NdCo2As2 in I4/mmm
functional: PBEsol
lattice parameter along the a axis: 3.940 angstrom
cell parameter along the c axis: 10.25 angstrom
theoretical density: 8.598 g/cm³
average nearest-neighbor distance ⟨d$_{NN}$⟩: 2.463 angstrom
smallest interatomic separation: 2.303 angstrom
measured: a = 4.006, c = 10.078 Å (295 K, powder X-ray diffraction)